With GGA-PBEsol, we obtain for cubic rubidium hexafluorogermanate (remark: without LO-TO splitting) a top optical phonon of 599 cm-1.
Calculations on Al$_2$ZnNiSr [I4mm] (in the SrPtZnAl$_2$ lattice) with PET-OMat-S (machine-learned potential) (remark: without LO-TO splitting) yield a top optical phonon of 260 cm-1.
With r2SCAN meta-GGA, we obtain for Co$_3$Fe$_2$Mn [P4/mmm] (biaxially strained by +1.2% in the (110) plane) (remark: without LO-TO splitting) a top optical phonon of 316 cm-1.
Calculations on CaRbCsH$_4$ [I4mm] with r2SCAN+D4 (remark: without LO-TO splitting) yield a top optical phonon of 1112 cm-1.
Calculations on Lu$_2$O$_2$Te [P$\bar{3}$m1] (biaxially strained by -0.5% in the (10$\bar{1}$0) plane) with GGA-PBEsol (remark: without LO-TO splitting) yield a top optical phonon of 469 cm-1.
With GGA-PBEsol, we obtain for AgNiTi$_4$ [P4/mmm] (remark: without LO-TO splitting) a top optical phonon of 317 cm-1.
Calculations on PtCoH$_6$ [R$\bar{3}$] with GGA-PBEsol (remark: without LO-TO splitting) yield a top optical phonon of 1922 cm-1.
Calculations on MoNaCl$_6$ [R$\bar{3}$] (uniaxial strain ∥ [0001]: +1%) with GGA-PBEsol (remark: without LO-TO splitting) yield a top optical phonon of 360 cm-1.
With r2SCAN meta-GGA, we obtain for In$_2$Au$_2$Sb [P$\bar{3}$m1] (uniaxially strained by -4.5% along [11$\bar{2}$0], zero transverse strain) (remark: without LO-TO splitting) a top optical phonon of 153 cm-1.
With MACE-MPA-0 (machine-learned potential), we obtain for AlIn$_3$P$_3$Sb [R3m] (in the In$_3$AlAs$_3$Sb lattice) (remark: without LO-TO splitting) a top optical phonon of 310 cm-1.
With r2SCAN+D3(BJ), we obtain for Ge$_2$STe$_3$ [Cm] (+1.6% biaxial (001) strain at constant perpendicular cell length) (remark: doubtful: a control may not isolate what it is meant to, or may not be quite as described; without LO-TO splitting) a top optical phonon of 379 cm-1.
With GFN1-xTB (tight binding), we obtain for 3R-MoSe2 [R3m] (+1.5% uniaxial strain along [1-100]) (remark: without LO-TO splitting) a top optical phonon of 288 cm-1. In experiments on MoSe2 (bilayer, P63/mmc), the highest zone-centre phonon is 354 cm⁻¹ (few layers, 2 layers, 4 K, near-resonant Raman).